DFT results

- La₂Pt₄Ga₃Al (P4̄m2, No. 115), neutral platinum-on-gallium antisite defect (4-fold site), 30-atom simulation cell: DFT (r2SCAN) average outward relaxation of the first-neighbor shell around the defect 0.125 angstrom, greatest distance moved by any host atom 0.205 angstrom
- alpha-tellurium dioxide(100) slab (P4₁2₁2, No. 92), film thickness 12.1 Å: hybrid DFT (HSE06) calculated min. direct gap 4.138 eV [lab value: bulk TeO2 (alpha-TeO2 (paratellurite), P41212): smallest direct gap 3.79 eV (powder, diffuse reflectance spectroscopy)]
- Na₂AgPbCl₆ (R3, No. 146): HSEsol density of states within about 0.4 eV of the Fermi energy 0.204 states/eV per atom
- elpasolite-type Cs₂NaAlF₆(110) slab, film thickness 6.1 Å: BEEF-vdW (remark: doubtful: it includes the strain energy of another functional's geometry) surface formation energy 0.40 J/m²
- HfPdSb (Pnma, No. 62): DFT (r2SCAN) density of states within about 0.4 eV of the Fermi energy 0.387 states/eV per atom
- MgCd₃Se₄ (P4̄3m, No. 215), bismuth substituting for selenium, 1 of 16 replaced: hybrid DFT (HSE06) calculated largest gap near E_F 1.152 eV, calculated gap between the highest occupied and lowest unoccupied levels 0.000 eV
- Sc₃ZrSb₂ (P4̄m2, No. 115): vdW-DF3-opt2 density of states within about 0.4 eV of the Fermi energy 0.884 states/eV per atom
- Cd₄Zn₂S₅Te (Cm, No. 8), neutral tellurium-on-cadmium antisite defect (site 3 of 4), 24-atom supercell, elemental reference states: SevenNet-l3i5 (machine-learned potential) E_form 2.07 eV
- aluminum diboride (P6/mmm, No. 191), molybdenum substituting for aluminum, 1 of 24 replaced: r²SCAN+SOC (remark: doubtful) ΔE_sub -1.05 eV
- TlLaCu₂Cl₆ (R3̄, No. 148): PET-MAD-S 1.6 (machine-learned potential) ΔE_f -1.53 eV per atom
- Cd₄SnGe₃As₈ (I4̄m2, No. 119): DFT-PBEsol ΔE_f 0.00 eV per atom
- Hf₃Zr₂TaN₆ (P3m1, No. 156), neutral tantalum-on-hafnium antisite defect (site 3 of 3), 48-atom simulation cell: HSE03 density of states within about 0.4 eV of the Fermi energy 0.234 states/eV per atom